Computed values

Formula, Symmetry, System, Method, Remark, Result, lab value
MgHg6Te7 (magnesium mercury telluride), R3m, uniaxially strained by +1.6% along [0001], r2SCAN meta-GGA, -, a-axis lattice constant 4.624 Å; lattice parameter c 80.55 Å; calculated density 7.084 g cm⁻³; average nearest-neighbor distance 2.843 Å; shortest Te–X distance (X in the first shell) 2.813 Å; longest Te–X distance (X = first-shell neighbor) 2.874 Å, -
Mg6SO3Se2, P1, (100) plane strained biaxially by +1%, DFT (PBEsol), -, low-frequency dielectric constant 9, -
Mg3Pd6Ag2Au intermetallic, C2/m, (001) plane strained biaxially by +1.6%, HSE06 hybrid DFT, -, calculated band gap 0.0 eV, -
Y4CNS2, P2/m, -, PET-OMat-S (machine-learned potential), -, wavenumber of the lowest-lying optical phonon at the Brillouin zone centre (negative if imaginary) 126.8 cm⁻¹, -
Zr2SnS5Se, P3m1, -, HLE16, -, effective mass of electrons 0.82 mₑ, -
CaAg2SiSTe3, Cm, -, evGW@r2SCAN, -, calculated band gap 2.4 eV, -
ordered Mg0.5Hg0.5S, Pmc2_1, -, SOGGA11, -, low-frequency dielectric constant 12, -
HfZrPtSe6 (hafnium zirconium platinum selenide), P3m1, "+1% biaxial strain in (0001), no Poisson relaxation", optPBE-vdW, -, E_strain 2.103 meV per atom; average in-plane stress (tensile positive) 1.369 GPa, -
La2Ti2GeO9, C2/m, -, MACE-MPA-0 (machine-learned potential), -, atomic volume 13 Å3/atom, -
FrYSe2 (francium yttrium selenide), R-3m, -, mBEEF, -, atomic volume 34 Å3/atom, -
ordered Mg0.5Hg0.5I, P6_3/mmc, -, WC, doubtful: it includes the strain energy of another functional's geometry, ΔH_f -0.9 eV atom⁻¹, -
Zr2CoRh intermetallic, P4/mmm, -, DFT (PBEsol), -, bulk modulus 172 GPa, -
Te3SeO8, C2, at 8 gigapascals, DFT (PBEsol), -, atomic volume 13 Å3/atom, Te3SeO8 (P-1) at ambient pressure: volume = 14.64 Å³/atom (diffraction)
NbCu2Pt intermetallic, P4/mmm, -, PET-MAD-S 1.6 (machine-learned potential), -, C44 47.73 GPa; Hill-averaged Poisson ratio 0.413; polycrystalline longitudinal elastic wave velocity v_l 4.249 km/s; transverse acoustic velocity v_T in polycrystalline form 1.639 km/s; Debye temperature from elastic wave velocities 227.5 K, -
LiVF6 (lithium vanadium fluoride), C2/m, uniaxially strained by +1.2% along [001], r2SCAN+D3(BJ), without LO-TO splitting, highest Γ-point phonon frequency 691 cm⁻¹, -
BaIrPdO6 (barium iridium palladium oxide), P312, (0001) plane strained biaxially by -1.6%, DFT (PBEsol), without LO-TO splitting, highest Γ-point phonon frequency 679 cm⁻¹, -
Au2Bi2O2SSe, P4mm, -, HSE06+D3(BJ), -, calculated band gap 0.8 eV, -
KO8 (potassium oxide), F222, -, DFT (PBEsol), -, a-axis lattice constant 7.122 Å; length of lattice vector b 7.200 Å; lattice parameter c 10.68 Å; calculated density 2.027 g cm⁻³; average nearest-neighbor distance 1.396 Å, -
YScC (yttrium scandium carbide), P2/m, "[010] axis strained by +2.4%, remaining dimensions unchanged", SCAN, -, "near-Fermi-level density of states (DOS, window half-width ≈ 0.2 eV) 0.782 states/eV per atom", -
Ca2MgSbAs, Cmc2_1, -, OFR2, -, ΔH_f -1.0 eV atom⁻¹, -
zinc-blende ZnS, F-43m, +4.5% [110]/[001] shear strain, HISS, -, calculated minimum direct band gap 3.772 eV; E_strain 6.481 meV per atom; σ_shear 2.359 GPa, "unstrained ZnS (zinc blende, F-43m): band gap = 3.68 eV (direct, bulk)"
ordered Mg0.4Cd0.2Hg0.2Zn0.2S, Cm, -, DFT (PBEsol), -, average high-frequency dielectric constant 5.782; polarization-averaged long-wavelength refractive index 2.405, -
KCdYF6 (potassium cadmium yttrium fluoride), P312, -, PET-MAD-S 1.6 (machine-learned potential), -, wavenumber of the lowest-lying optical phonon at the Brillouin zone centre (negative if imaginary) 48.78 cm⁻¹, -
LiHg2BSe4, I-4, -, PBE0, -, calculated band gap 2.3 eV, -